{"formula": "CoFeP2Pd2", "sg": "No. 115", "xc": "OFR2", "density of states N(E) averaged over approximately EF ± 0.4 eV [states/eV per atom]": 0.575}
{"formula": "Ga2GeO4", "sg": "No. 40", "case": "hydrogen substituting for oxygen (site 1 of 3), substitution level 1/24", "xc": "HSE06", "substitution energy E_sub [eV]": 4.52}
{"formula": "La6RhCo2", "sg": "P-31m", "case": "(11-20) surface, 7.0 Å film", "xc": "PBEsol", "E_surf [J m⁻²]": 0.94}
{"formula": "Hf4S4Se3Te", "sg": "No. 156", "case": "oxygen substituting for sulfur (site 1 of 4), substitution level 1/12", "xc": "HSE06+D3(BJ)", "substitution energy E_sub [eV]": -1.81}
{"formula": "2H delafossite silver aluminium oxide", "xc": "BLYP", "calculated width of the largest electronic gap close to EF [eV]": 1.645, "calculated occupied-unoccupied gap [eV]": 1.645, "measured": "AgAlO2 (Pna21): band gap = 2.95 eV (powder)"}
{"formula": "(010)-oriented Mn2O6SbV surface", "sg": "No. 14", "case": "thickness t = 5.4 Å", "xc": "HSE06", "remark": "not the ground state", "mean nearest-neighbour (NN) spacing [angstrom]": 1.846, "slab thickness d between the centres of the outermost atoms [angstrom]": 6.037, "shortest interatomic distance [angstrom]": 1.616}
{"formula": "rock-salt aluminium nitride", "case": "iron substituting for aluminum, substitution level 1/16", "xc": "HSE06", "remark": "doubtful: the run may have ended in a false, metastable or unconverged electronic or spin state", "calculated width of the largest electronic gap close to EF [eV]": 1.645, "calculated occupied-unoccupied gap [eV]": 1.625, "net μ_spin per cell [μ_B]": 1, "maximum atom-resolved spin moment [μ_B]": 1.023, "measured": "undoped AlN (phase not stated): band gap = 6.28 eV (5 K, direct, optical absorption)"}
{"formula": "Bi3S2SbTe4", "sg": "No. 6", "case": "ultrathin sheet, 1-layer slab", "xc": "rVV10", "remark": "doubtful", "E_vac − E_CBM [eV]": 4.70}
{"formula": "HgSe4Zn3", "sg": "No. 156", "case": "silver substituting for mercury, substitution level 1/4", "xc": "r2SCAN+D4", "substitution energy E_sub [eV]": 0.53}
{"formula": "(010)-oriented Cd2MgSSe2 surface", "sg": "No. 36", "case": "thickness t = 10.9 Å", "xc": "MACE-MPA-0 (machine-learned potential)", "E_surf [J m⁻²]": 0.32}
{"formula": "Ba2Sr2P2O", "sg": "I4/mmm", "case": "(100) surface, 7.2 Å film", "xc": "r2SCAN", "electron work function [eV]": 2.52}
{"formula": "BeHg3S3Te", "sg": "No. 160", "xc": "HSE12s", "calculated band gap [eV]": 1.32}
{"formula": "Ca2Ag2CoO2S2", "sg": "I4/mmm", "xc": "PBEsol", "unit-cell parameter a [angstrom]": 3.846, "lattice constant c [angstrom]": 18.31, "theoretical density [g/cm³]": 5.529, "mean nearest-neighbour (NN) spacing [angstrom]": 2.385, "mean Ag–neighbor distance (8 nearest neighbors) [angstrom]": 2.708}
{"formula": "AgBrHgS", "sg": "No. 51", "case": "gold substituting for mercury (site 1 of 2), doped with 12.5% gold", "xc": "r2SCAN", "unit-cell parameter a [angstrom]": 10.70, "length of lattice vector b [angstrom]": 4.488, "lattice constant c [angstrom]": 8.929, "average of the 2 shortest interatomic distances from the doping site [angstrom]": 2.301, "volume change per atom [%]": -1.389}
{"formula": "AsBi2Ni4P3Sb2", "sg": "No. 1", "xc": "MS-PBEl", "remark": "doubtful: it includes the strain energy of another functional's geometry", "formation enthalpy [eV/atom]": -0.15}
{"formula": "Ag4GaSn", "sg": "C2/m", "xc": "r2SCAN", "unit-cell parameter a [angstrom]": 7.159, "length of lattice vector b [angstrom]": 17.60, "lattice constant c [angstrom]": 4.761}